Calculated properties

At the DFT (PBE) level, YSc3Rh (Pbcm, No. 57) shows a volume of 23.9 Å³ per atom.

According to r2SCAN meta-GGA, CoB2 (P6/mmm) has a volume of 7.4 Å³ per atom.

At the r2SCAN+rVV10 level, LiAlSiS4 (Pc, No. 7) shows a volume of 20.8 Å³ per atom.

In the lab, TlS (I4/mcm) shows a volume of 25.76 Å³/atom (diffraction). According to r2SCAN+rVV10, TlS (Pnma, No. 62) has a volume of 26.6 Å³ per atom.